DFT results

Task: estimate the r²SCANh result for Zr8PoO8Se7 (space group R3).
Answer: mean atomic volume 16.9 Å³/atom

Task: estimate the DFT (r2SCAN) result for HoRh2Si2 (space group I4/mmm).
Answer: mean atomic volume 16.1 Å³/atom
As measured, it has a volume of 15.94 Å³/atom (diffraction).